Computed values

Formula & Space group & Theory & Shear modulus μ [GPa] & Young modulus [GPa] & ν & Crystal density [g cm⁻³] & B [GPa] & Universal elastic anisotropy index & measured \\
\hline
intermetallic ErCuAl & P-62m, No. 189 & r2SCAN & 46.8 & 120 & 0.28 & 7.76 & 93.1 & 0.98 & - \\
intermetallic SrNiCu2 & R3m, No. 160 & r2SCAN & 29.7 & 77.7 & 0.31 & 5.96 & 65.7 & 3.6 & - \\
auric fluoride & P6122, No. 178 & r2SCAN+rVV10 & 12.1 & 32.2 & 0.33 & 7.11 & 28.6 & 1.1 & density 6.7 g/cm³ (293 K, pycnometry) \\
spinel Ni3O4 & - & r2SCAN+U & 65.6 & 177 & 0.35 & 5.84 & 197 & 0.52 & - \\
intermetallic Y4RhCu3 & Pmm2, No. 25 & r2SCAN & 24.0 & 65.2 & 0.36 & 6.28 & 76.9 & 0.40 & - \\
strontium zinc rhodium oxide Sr3ZnRhO6 & R-3c, No. 167 & r2SCAN & 53.1 & 139 & 0.30 & 5.90 & 118 & 0.49 & - \\
yttrium copper aluminum silicide Y3CuAl3Si2 & P-62m, No. 189 & r2SCAN & 61.6 & 151 & 0.23 & 4.50 & 92.4 & 0.55 & - \\
ZnWO4 & P21/c & r2SCAN & 84.6 & 220 & 0.30 & 7.80 & 182 & 1.7 & ZnWO4 (wolframite, P2/c): density 7.872 g/cm³ (298 K, X-ray diffraction), bulk modulus 145 GPa (powder, high-pressure x-ray diffraction) \\
La6TiGe2S14 & P3 & r2SCAN & 33.0 & 84.4 & 0.28 & 4.49 & 63.6 & 0.16 & - \\
LiCdGaF6 & P-31c & r2SCAN & 33.9 & 89.2 & 0.31 & 4.75 & 79.9 & 0.86 & - \\
monoclinic Nb6C5 & C2/m & r2SCAN & 169 & 412 & 0.22 & 7.63 & 248 & 0.12 & - \\
Cu1 In1 Se1 Te2 Zr1 & Cmcm, No. 63 & r2SCAN+rVV10 & 28.5 & 69.5 & 0.22 & 6.63 & 40.6 & 0.43 & - \\
NiPd4 & R-3m & r2SCAN & 68.3 & 182 & 0.33 & 11.3 & 183 & 0.85 & - \\
Ba2ScZn3Sn4 & P-4m2 & r2SCAN & 28.4 & 71.5 & 0.26 & 6.12 & 49.1 & 0.36 & - \\
calcium yttrium hafnium arsenide CaY2HfAs4 & P2/m, No. 10 & r2SCAN & 56.4 & 138 & 0.22 & 6.14 & 82.1 & 0.52 & - \\
Ba2SrZr2O7 & I4/mmm & r2SCAN & 70.3 & 179 & 0.27 & 5.76 & 131 & 0.33 & - \\
europium palladium phosphide EuPd2P2 & I4/mmm, No. 139 & r2SCAN & 54.1 & 141 & 0.31 & 8.28 & 120 & 0.29 & - \\
intermetallic Ti4WZn3 & P4/mmm, No. 123 & r2SCAN & 61.3 & 159 & 0.30 & 7.59 & 130 & 1.2 & - \\
cesium nitridotrioxoosmate(VIII) & Pnma, No. 62 & r2SCAN & 4.8 & 13.1 & 0.37 & 5.16 & 17.5 & 13 & - \\
C8H4Br6 & C2/c & r2SCAN+rVV10 & 5.0 & 13.1 & 0.32 & 3.14 & 11.8 & 2.8 & - \\
lanthanum zinc telluride La5ZnTe4 & I4/m, No. 87 & r2SCAN+rVV10 & 28.3 & 72.8 & 0.29 & 6.36 & 57.0 & 2.7 & - \\
lithium barium cadmium germanide Li2BaCd2Ge2 & R-3m, No. 166 & r2SCAN & 28.8 & 70.1 & 0.21 & 5.40 & 40.0 & 0.93 & - \\
intermetallic TiRh4Zn2In & P4/mmm, No. 123 & r2SCAN & 85.2 & 223 & 0.31 & 10.2 & 196 & 0.29 & - \\
FeRh4ZnAl2 & P4/mmm & r2SCAN & 110 & 282 & 0.28 & 9.20 & 213 & 0.08 & - \\